How well do first-principles methods describe hexagonal Li3P (P63/mmc)?

### Bulk modulus
| source | value | notes |
|---|---|---|
| r2SCAN+rVV10 | 42 GPa | calculated |
| DFT-PBEsol | 41.27 GPa | calculated |
| PET-OMAD-S (machine-learned potential) | 39.79 GPa | calculated |
| DFT-r2SCAN | 41 GPa | calculated |
| WC | 40.46 GPa | calculated |
| AFQMC on the volume (with the RPA's size correction and r2SCAN's curve) | 41 GPa | calculated |
| DFT-PBE | 40.66 GPa | calculated |
| PET-OMat-S (machine-learned potential) | 39.91 GPa | calculated |
| expt. | 30 GPa | hexagonal Na3As-type, powder, 300 K, XRD pressure-volume data |

### Lattice constant a
| source | value | notes |
|---|---|---|
| DFT-HSE06 | 4.205 Å | calculated |
| DFT-PBEsol | 4.201 Å | calculated |
| DFT-PBE | 4.228 Å | calculated |
| expt. | 4.26 Å | Na3As type |
| expt. | 4.273 Å | Na3As type |
| expt. | 4.27 Å | DO18 |
| expt. | 4.264 Å | Na3As type |

### Density
| source | value | notes |
|---|---|---|
| DFT-HSE06 | 1.494 g/cm³ | calculated |
| r2SCAN+rVV10 | 1.48 g/cm³ | calculated |
| LAK | 1.48 g/cm³ | calculated |
| DFT-r2SCAN | 1.47 g/cm³ | calculated |
| DFT-PBEsol | 1.5 g/cm³ | calculated |
| DFT-PBE | 1.453 g/cm³ | calculated |
| expt. | 1.43 g/cm³ | hexagonal |
| expt. | 1.44 g/cm³ | hexagonal, calculated from X-ray cell |

### Volume
| source | value | notes |
|---|---|---|
| DFT (LDA) | 13.7 Å³/atom | calculated |
| CHGNet 0.3.0 (machine-learned potential) | 14.88 Å³/atom | calculated |
| DFT-PBEsol | 14.35 Å³/atom | calculated |
| DFT-PBE | 14.7 Å³/atom | calculated |
| vdW-DF-cx | 15.2 Å³/atom | calculated |
| RPBE | 15.29 Å³/atom | calculated |
| DFT-r2SCAN | 14.63 Å³/atom | calculated |
| PET-OMat-S+D3(BJ) (machine-learned potential) | 13.45 Å³/atom | calculated |
| r2SCAN+rVV10 | 14.54 Å³/atom | calculated |
| WC | 14.84 Å³/atom | calculated |
| PET-MAD-S 1.6+D3(BJ) (machine-learned potential) | 14.17 Å³/atom | calculated |
| AFQMC on the volume (with the RPA's size correction and r2SCAN's curve) | 14.53 Å³/atom | calculated |
| SCAN | 14.67 Å³/atom | calculated |
| DFT-HSE06 | 14.39 Å³/atom | calculated |
| expt. | 14.63 Å³/atom | 167 K, diffraction |

### Lattice constant c
| source | value | notes |
|---|---|---|
| DFT-PBEsol | 7.505 Å | calculated |
| DFT-r2SCAN | 7.547 Å | calculated |
| DFT-PBE | 7.555 Å | calculated |
| DFT-HSE06 | 7.517 Å | calculated |
| expt. | 7.595 Å | Na3As type |